DFT results

Experiment gives HfGeSe (P4/nmm) a volume of 18.61 Å³/atom (diffraction).
Task: estimate the r²SCAN+rVV10 result for HfGeSe (space group I4/mmm).
Answer: mean atomic volume 18.7 Å³/atom

Q: What does r²SCAN+D4 give for Te3SO12 (space group P-1)?
A: The mean atomic volume is 12.0 Å³/atom.

Q: What does DFT-HSE06 give for CrFeLi2O4 (space group C2/m)?
A: The mean atomic volume is 8.9 Å³/atom.

Q: What does DFT-r2SCAN give for Cu2KH3P2O8F2 (space group C2/m)?
A: The mean atomic volume is 11.0 Å³/atom.

Q: What does DFT-r2SCAN give for La4CuGaAs2F2 (space group P63/mmc)?
A: The mean atomic volume is 23.7 Å³/atom.

Q: What does DFT-r2SCAN give for Nb11TaSi11B (space group Cm)?
A: The mean atomic volume is 15.0 Å³/atom.

Task: estimate the DFT-r2SCAN result for Ag9Sr3S8 (space group R3m).
Answer: mean atomic volume 22.1 Å³/atom

Q: What does r²SCAN+U give for WTaO5 (space group C2/c)?
A: The mean atomic volume is 12.2 Å³/atom.

Task: estimate the DFT-r2SCAN result for Hf2SrBaO6 (space group P4/mmm).
Answer: mean atomic volume 14.3 Å³/atom

Q: What does DFT-HSE06 give for ZrZnN2 (space group Pna21) (treated as non-magnetic)?
A: The mean atomic volume is 13.6 Å³/atom.

Q: What does r²SCAN+rVV10 give for RuMg2Br6 (space group R-3)?
A: The mean atomic volume is 25.2 Å³/atom.

Q: What does r²SCANh give for Sn8Zn7Cu15PbAgS32 (space group P1)?
A: The mean atomic volume is 20.4 Å³/atom.

Q: What does r²SCAN+rVV10 give for TaSeS (space group Pnma)?
A: The mean atomic volume is 21.1 Å³/atom.

Task: estimate the r²SCAN+U result for LaBiMgGeO6 (space group R3).
Answer: mean atomic volume 11.8 Å³/atom

Task: estimate the r²SCAN+rVV10 result for ReGaCs2N4 (space group I-4).
Answer: mean atomic volume 19.0 Å³/atom

Task: estimate the DFT-r2SCAN result for AcN2 (space group P3121).
Answer: mean atomic volume 16.1 Å³/atom